Calculated properties

rVV10 predicts that C$_{9}$H$_{3}$I$_{2}$NO$_{2}$S (space group C2/c, #15) (remark: without LO-TO splitting) has a top optical phonon of 3183 cm⁻¹.

PET-OMat-S (machine-learned potential) gives Ca$_{2}$Pt$_{2}$Ga (space group Immm, #71) (remark: without LO-TO splitting) a top optical phonon of 212 cm⁻¹.

Measurements on unstrained Si (diamond cubic, Fd-3m) find a highest zone-centre phonon of 520 cm⁻¹ (single crystal, micro-Raman). PET-MAD-S 1.6 (machine-learned potential) gives Si (elemental silicon) (space group C2/m, #12) (ε$_{biax}$ = +3.6% in the (010) plane) (remark: without LO-TO splitting) a top optical phonon of 496 cm⁻¹.

PET-OMat-S (machine-learned potential) gives TiFeCo$_{4}$ (space group F$\bar{4}$3m, #216) (remark: without LO-TO splitting) a top optical phonon of 385 cm⁻¹.

MACE-MPA-0 (machine-learned potential) gives K3CeAs2S8 (space group P21/c) (remark: without LO-TO splitting) a top optical phonon of 406 cm⁻¹.

DFT (PBEsol) gives Y3InN (space group Pm-3m) (remark: without LO-TO splitting) a top optical phonon of 419 cm⁻¹.

MACE-MPA-0 (machine-learned potential) predicts that Cu2FeGaSe4 (space group I-42m) (remark: without LO-TO splitting) has a top optical phonon of 225 cm⁻¹.

DFT (PBEsol) predicts that Cs$_{2}$CaCu$_{2}$S$_{4}$ (space group C2/m, #12) (remark: without LO-TO splitting) has a top optical phonon of 290 cm⁻¹.

SevenNet-l3i5 (machine-learned potential) gives BaSrCa$_{2}$Bi$_{2}$O (space group I4mm, #107) (remark: without LO-TO splitting) a top optical phonon of 263 cm⁻¹.

DFT (PBEsol) gives SrCuTeF (space group P4/nmm, #129) (remark: without LO-TO splitting) a top optical phonon of 270 cm⁻¹.

HSE06+D3(BJ) predicts that C$_{8}$H$_{18}$N$_{2}$O$_{4}$ (space group C2/m, #12) (at 3 gigapascals) (remark: without LO-TO splitting) has a top optical phonon of 3204 cm⁻¹.

PET-OMAD-S+D3(BJ) (machine-learned potential) gives C$_{7}$H$_{3}$F$_{2}$N (space group P2$_{1}$/m, #11) (at 1 gigapascals) (remark: without LO-TO splitting) a top optical phonon of 3149 cm⁻¹.

SevenNet-0 (machine-learned potential) gives MnAu$_{5}$ (space group Pmmn, #59) (remark: without LO-TO splitting) a top optical phonon of 139 cm⁻¹.

MACE-MPA-0+D3(BJ) (machine-learned potential) predicts that BaHfAs$_{2}$O$_{8}$ (space group P$\bar{3}$m1, #164) (remark: without LO-TO splitting) has a top optical phonon of 943 cm⁻¹.

r2SCAN meta-GGA predicts that AuCuZn2 (space group Pmmn) (-0.8% biaxial strain in the (001) plane) (remark: without LO-TO splitting) has a top optical phonon of 206 cm⁻¹.

PET-OMat-S (machine-learned potential) predicts that LaRu$_{2}$In$_{2}$B (space group P4/mmm, #123) (remark: without LO-TO splitting) has a top optical phonon of 443 cm⁻¹.

MACE-MPA-0 (machine-learned potential) gives Co$_{3}$Rh$_{5}$ (space group P4/mmm, #123) (remark: without LO-TO splitting) a top optical phonon of 227 cm⁻¹.

PET-OMat-S (machine-learned potential) predicts that Au$_{4}$Pt$_{3}$ (space group Imm2, #44) (remark: without LO-TO splitting) has a top optical phonon of 154 cm⁻¹.

MACE-MPA-0 (machine-learned potential) gives ordered Hf$_{0.5}$Zr$_{0.5}$Co$_{2}$ (space group P$\bar{3}$m1, #164) (remark: without LO-TO splitting) a top optical phonon of 273 cm⁻¹.

MACE-MPA-0 (machine-learned potential) gives SbGaO3 (space group Cm) (remark: without LO-TO splitting) a top optical phonon of 614 cm⁻¹.

EAM (force field) predicts that MoNi$_{7}$ (space group P$\bar{6}$m2, #187) (remark: without LO-TO splitting) has a top optical phonon of 313 cm⁻¹.

DFT (PBEsol) gives BaCaSn$_{2}$O$_{6}$ (space group R32, #155) (remark: without LO-TO splitting) a top optical phonon of 726 cm⁻¹.

MACE-MPA-0 (machine-learned potential) predicts that In2Ga2BAs5 (space group R3m) (remark: without LO-TO splitting) has a top optical phonon of 462 cm⁻¹.

rVV10 gives C$_{4}$H$_{11}$NO$_{2}$ (space group P2$_{1}$/c, #14) (at 3 gigapascals) (remark: without LO-TO splitting) a top optical phonon of 3387 cm⁻¹.

SevenNet-0+D3(BJ) (machine-learned potential) predicts that Rb$_{3}$MnO$_{4}$ (space group I$\bar{4}$2m, #121) (remark: without LO-TO splitting) has a top optical phonon of 735 cm⁻¹.

SevenNet-0 (machine-learned potential) predicts that NbCo8 (space group I4/mmm) (remark: without LO-TO splitting) has a top optical phonon of 232 cm⁻¹.

SevenNet-l3i5 (machine-learned potential) predicts that Sn2N2Se (space group P63/mmc) (remark: without LO-TO splitting) has a top optical phonon of 497 cm⁻¹.

SOGGA11 predicts that LiSr$_{2}$AgP$_{2}$ (space group P$\bar{6}$m2, #187) (remark: without LO-TO splitting) has a top optical phonon of 386 cm⁻¹.

PET-OMat-S (machine-learned potential) gives HfRuSi (space group Pnma, #62) (remark: without LO-TO splitting) a top optical phonon of 396 cm⁻¹.

r2SCAN meta-GGA gives Tl$_{4}$Bi$_{3}$Sb (space group I4/mmm, #139) (remark: without LO-TO splitting) a top optical phonon of 76 cm⁻¹.

optB88-vdW gives Zr2Pt6B (space group Fm-3m) (remark: without LO-TO splitting) a top optical phonon of 467 cm⁻¹.

PET-MAD-S 1.6 (machine-learned potential) gives In$_{2}$LaPt (space group Cmcm, #63) (remark: without LO-TO splitting) a top optical phonon of 150 cm⁻¹.